Simulation summary

Cs3RhF6 (Fm-3m) was studied in r2SCAN, where its ρ_calc equals 4.77 g/cc, its formation energy ΔEcp relative to the most competing phases equals 5 meV per atom and its atomisation energy per atom equals 3.88 eV atom⁻¹. Within PBE, ammonium chloride (F-43m) is found to have a ρ_calc of 0.88 g/cc and an atomisation energy per atom of 3.26 eV atom⁻¹. As measured, NH4Cl (solid, Pm-3m) has a density of 1.5279 g/cm³ (single crystal, 290 K) and a cohesive energy of 1779.4 kJ/mol, or 3.0737 eV per atom (enthalpy of atomisation at 298 K). Cs2Ce(PO4)2 (P-3m1) was studied in r2SCAN, where its ρ_calc equals 3.73 g/cc, its formation energy ΔEcp relative to the most competing phases equals -30 meV per atom and its atomisation energy per atom equals 5.46 eV atom⁻¹. Within PBE, GdMgN2 (R-3m) is found to have a ρ_calc of 6.58 g/cc, a formation energy ΔEcp relative to the most competing phases of 273 meV per atom, an atomisation energy per atom of 4.75 eV atom⁻¹ and a DOS at the Fermi level of 0.41 per eV per atom. HoErN2 (R-3m) was studied in r2SCAN+rVV10, where its E_f equals -2.12 eV atom⁻¹. Within PBE, CsK (Cmcm) is found to have a cell volume per atom of 95.1 Å3/atom. Within r2SCAN+D4, (PH3S)(PH3Se) (P-1) is found to have a cell volume per atom of 15.4 Å3/atom. Within r2SCAN, NaGdO2 (I41/amd) is found to have a ρ_calc of 6.22 g/cc, a formation energy ΔEcp relative to the most competing phases of -117 meV per atom and an atomisation energy per atom of 5.65 eV atom⁻¹. Within r2SCAN+U, Ni7Cr2O10 (C2/m) is found to have a largest atomic magnetic moment of 2.41 μB, a magnetisation μ0M of 0.00 T and an energy of the lowest non-ferromagnetic order relative to the ferromagnetic state of -71 meV per magnetic atom. Within r2SCAN+rVV10, V2Te2O7F2 (P-1) is found to have a cell volume per atom of 12.7 Å3/atom. Experiment gives it a volume of 13.18 Å³/atom (293 K, diffraction). Within r2SCAN, C15 ScIr2 (Fd-3m) is found to have a rigidity modulus of 107 GPa and a tensile modulus of 279 GPa. Within r2SCAN, BaAl2O(BO3)2 (Cm) (no spin) is found to have a cell volume per atom of 14.7 Å3/atom. Sc2B3C5 (Pmc21) was studied in PBE, where its ρ_calc equals 3.34 g/cc, its formation energy ΔEcp relative to the most competing phases equals 23 meV per atom, its atomisation energy per atom equals 7.04 eV atom⁻¹ and its DOS at the Fermi level equals 0.19 per eV per atom. Ar4CsKTe (R3m) was studied in HSE06, where its computed minimum direct band gap equals 2.43 eV. Within HSEsol, thiogallate-type cadmium aluminum selenide is found to have a total magnetic moment per atom of 0.00 μB/atom. Within HSEsol, Cu2PdCl4 (C2/m) is found to have an E_f of -0.65 eV atom⁻¹.